Computed values

PBE predicts that AgGaHf2O6 (#123) (remark: doubtful: it includes the strain energy of another functional's geometry) has a ΔH_f of -1.99 eV per atom.
MACE-MPA-0 (machine-learned potential) predicts that Ca2RuO4 (Cmce) has a ΔH_f of -2.26 eV per atom.
PET-OMAD-S (machine-learned potential) gives SnSi4Ge5 (#82) a ΔH_f of 0.03 eV per atom.
rSCAN predicts that Ni4GePt (P-6m2) (remark: doubtful: it includes the strain energy of another functional's geometry) has a ΔH_f of -0.05 eV per atom.
r2SCAN+D4 predicts that cubic Rb3Bi (remark: doubtful: it includes the strain energy of another functional's geometry) has a ΔH_f of -0.45 eV per atom.
LDA predicts that SnGe3 (#156) has a ΔH_f of 0.06 eV per atom.
PBEsol predicts that Mn2STe (#166) (remark: doubtful) has a ΔH_f of -0.24 eV per atom.
PBE+D3(BJ) gives MoReS2Te2 (#156) a ΔH_f of -0.34 eV per atom.
rev-vdW-DF2 predicts that Pb2TeSe (#123) has a ΔH_f of -0.45 eV per atom.
SevenNet-0+D3(BJ) (machine-learned potential) gives Al4As3Sb (#8) a ΔH_f of -0.34 eV per atom.
PBEsol predicts that 413 MAX phase Ti4AlN3 (remark: doubtful: it includes the strain energy of another functional's geometry) has a ΔH_f of -1.85 eV per atom.
vdW-DF2 gives Cu6PbSb (#123) (remark: doubtful: it includes the strain energy of another functional's geometry) a ΔH_f of 0.36 eV per atom.
r2SCAN predicts that Sc3Al2N5 (#12) has a ΔH_f of -1.82 eV per atom.
PBEsol gives MgMoO3 (#63) a ΔH_f of -2.18 eV per atom.
LDA gives HfSiO4 (#65) a ΔH_f of -3.40 eV per atom. When HfSiO4 (I41/amd) is measured, the formation enthalpy is -2050 kJ/mol (powder, 298 K, drop solution calorimetry).
SCAN gives Ta2N (I41/amd) (remark: doubtful: it includes the strain energy of another functional's geometry) a ΔH_f of -0.90 eV per atom. When Ta2N (hexagonal) is measured, the formation enthalpy is -64.7 kcal/mol (298 K).
revPBE gives ScGaAl2O6 (#146) a ΔH_f of -2.61 eV per atom.
r2SCAN gives Co2GeSi (#31) (remark: doubtful: it includes the strain energy of another functional's geometry) a ΔH_f of -0.24 eV per atom.
PBE+D3(BJ) gives Zr2S3Se (#164) a ΔH_f of -1.41 eV per atom.
LDA gives InGa4Sb3As2 (#160) a ΔH_f of -0.14 eV per atom.
PBE predicts that Zn3SSeTe (#156) has a ΔH_f of -0.61 eV per atom.
vdW-DF-cx gives SnC2O6 (#5) (remark: doubtful: it includes the strain energy of another functional's geometry) a ΔH_f of -1.20 eV per atom.
PBE gives K5AuPBi (P63mc) (remark: doubtful: it includes the strain energy of another functional's geometry) a ΔH_f of -0.43 eV per atom.
PBE predicts that MnOsAl4 (#123) has a ΔH_f of -0.30 eV per atom.